[r²SCAN] K2Ti3O6 (P2_1/m, #11): formation energy = -2.84 eV per atom
[r2SCAN+rVV10] SrDy3Si4 (P21/m): formation energy = -0.81 eV per atom
[GGA-PBEsol] Ir4BeB2P (I4/mcm, #140): formation energy = -0.23 eV per atom
[r²SCAN] Ti4Fe5Sb4 (P-43m, #215): formation energy = -0.28 eV per atom
[HSE] Zn5Al18O32 (P-42m, #111): formation energy = -2.88 eV per atom
[r²SCAN] BiAlTeO6 (P312, #149): formation energy = -1.83 eV per atom
[r²SCAN] Na2TiMoO6 (C2, #5): formation energy = -2.46 eV per atom
[HSE06+D3] CsNa2Sb (Fm-3m, #225): formation energy = -0.52 eV per atom
[r2SCAN+rVV10] NaCr4Rh(CO)20(C2HNF2)3(CN)F2 (P1, #1): formation energy = -0.72 eV per atom
[r²SCAN] Ni3CuAl4 (Im-3m, #229): formation energy = -0.57 eV per atom
[r²SCAN] Fe5Pt4Au (P4/m, #83): formation energy = -0.25 eV per atom
[r²SCAN] KZnH3 (C2/c, #15): formation energy = -0.23 eV per atom
[r²SCAN] Zr5Sb3N (P6_3/mcm, #193): formation energy = -1.05 eV per atom
[r²SCAN] Si2AsH4 (R-3, #148): formation energy = -0.01 eV per atom
[r²SCAN] CdGe(SO4)2 (C2/m): formation energy = -1.38 eV per atom
[r2SCAN+rVV10] TaMoTe3I (Pmna, #53): formation energy = -0.34 eV per atom
[r2SCAN+rVV10] Ba2NdN2 (R-3m, #166): formation energy = -1.01 eV per atom
[PBE0] Al2PI2Br (I-42d, #122): formation energy = -0.83 eV per atom
[r2SCAN+U] PtGeO3 (Pnma), no spin: formation energy = -1.13 eV per atom
[r2SCAN+rVV10] Rh4SnBi (Pmn2_1, #31): formation energy = -0.19 eV per atom
[r²SCAN] FeCo4 (I4/m): formation energy = -0.08 eV per atom
[r²SCAN] Hf12O23 (C2): formation energy = -3.68 eV per atom
[r2SCAN+rVV10] Li4GeTeSe3 (Pmn21): formation energy = -1.00 eV per atom
[r²SCAN] SrSi (P2_1/c, #14): formation energy = -0.47 eV per atom; vs experiment: SrSi (Cmcm): formation enthalpy -103.4 kJ/mol, or -0.5358 eV/atom (powder, 298 K, Knudsen effusion mass spectrometry and weight loss)